DFT results

Within PET-OMAD-S (machine-learned potential), a ScGaAl$_2$N$_4$(110) slab in P4mm, #99 (10.7 Å thick film) is found to have a surface energy of 1.05 J/m². MnCo3 in R-3m was studied in PBE, where its density of states within about 0.4 eV of the Fermi level equals 1.257 states/eV per atom, its spin polarisation near the Fermi level equals -32.85 % and its largest spin moment on one atom equals 2.636 μB. Experimentally, Co0.75Mn0.25 (alloy, Fm-3m) has an ordered moment of 0.6 μB (for Co, average moment). HfSnGe$_2$O$_8$ in P2/m, #10 was studied in rSCAN (remark: doubtful: it includes the strain energy of another functional's geometry), where its energy of mixing from HfSn3O8 and HfGe3O8 in the P2/m structure equals 26.61 meV/atom. a Mn$_3$Sn(0001) slab in P6$_3$/mmc, #194 (6.4 Å thick film) was studied in RPBE, where its theoretical band gap equals 0.00 eV. Ni substituting for Fe (4-fold site) in Fe3O4 in I41/amd (1 in 12) was studied in PBEsol (remark: not the ground state), where its density of states within about 0.4 eV of the Fermi level equals 0.869 states/eV per atom, its spin polarisation near the Fermi level equals -90.21 %, its net spin moment of the cell equals 22 μB and its largest spin moment on one atom equals 3.374 μB. Within PBEsol, LaBiAl$_2$O$_6$ in P4$_2$/mcm, #132 is found to have an energy of formation of -2.82 eV per atom. Within rev-vdW-DF2, Mo$_2$Pt$_2$SSe$_4$Te$_3$ in Pm, #6 (remark: doubtful: the cell and its end members may not have kept one structure) is found to have an energy of mixing from Mo4SSe4Te3 and Pt4SSe4Te3 in the Pm structure of 83.36 meV/atom. Within SevenNet-l3i5 (machine-learned potential), neutral Li in an interstitial position ($\mathrm{Li_{i}}$) in BaPbO$_3$ in Imma, #74 (pure-element reservoirs, 30-atom supercell) is found to have a defect formation energy of -1.52 eV.